Experiment gives BaMg2Bi2 (P-3m1) a volume of 33.63 Å³/atom (diffraction). We ran PBEsol on BaMg2Bi2 (P-3m1) and found that its volume is 33 Å³ per atom.
When LiBaAs (P-6m2) is calculated with HSE06, the calculated band gap is 1.2 eV.
Experiment gives BeTe (F-43m) a C11 of 89 GPa (film, Raman frequencies of folded acoustic phonons). When zinc-blende BeTe (at a pressure of 6 GPa) is calculated with PBEsol, the shear modulus (Hill average) is 45.49 GPa, the Young's modulus (Hill average) is 115.6 GPa, the elastic constant C11 is 126.9 GPa, the elastic constant C12 is 62.72 GPa and the elastic constant C44 is 57.46 GPa.
As measured, unstrained Mg2Si (Fm-3m) has a volume of 21.22 Å³/atom (diffraction). When antifluorite Mg2Si (-0.8% axial strain in the [111] direction) is calculated with PBE, the volume is 22 Å³ per atom.
When cubic Lu3TiH8 (lutetium titanium hydride) (Pm-3m, #221) is calculated with PBEsol, the transverse speed of sound in a polycrystal is 2.810 km/s and the elastic Debye temperature is 441.1 K.
When unstrained BN (zincblende, F-43m) is measured, the band gap is 6.4 eV (300 K, indirect). We ran r²SCAN on BN (F-43m) (-0.5% biaxial strain in the (111) plane) and found that its calculated band gap is 5.0 eV.
When tetragonal ordered AlAs0.5Sb0.5 (P-4m2, #115) is calculated with PBE, the elastic constant C13 is 42.60 GPa, the elastic constant C33 is 90.21 GPa, the elastic constant C44 is 44.03 GPa, the Poisson's ratio (Hill average) is 0.253, the Vickers hardness (empirical estimate) is 5.196 GPa and the longitudinal speed of sound in a polycrystal is 5.211 km/s.
We ran PBEsol on trigonal Ta2VMoC2 (tantalum vanadium molybdenum carbide) (P3m1, #156) and found that its lowest optical phonon at the zone centre (negative if imaginary) is 81.86 cm⁻¹, its resistivity from phonons at 300 K (in the basal plane) is 21.40 μΩ cm, its resistivity from phonons at 300 K (along c) is 19.04 μΩ cm, its electron-phonon coupling constant λ is 0.338 and its electrons' mean free path at 300 K is 8.140 nm.